At the PBE+D3 level, Sb2Te3 in No. 166 shows a mean atomic volume of 33 Å³ per atom. Experiment gives it a volume of 31.24 Å³/atom (diffraction).
At the PET-OMAD-S (machine-learned potential) level, Zr3Ge3N8 in R3 (remark: doubtful: it relaxed to a cell whose proportions differ from the given one's by over 8%) shows a mean atomic volume of 13 Å³ per atom.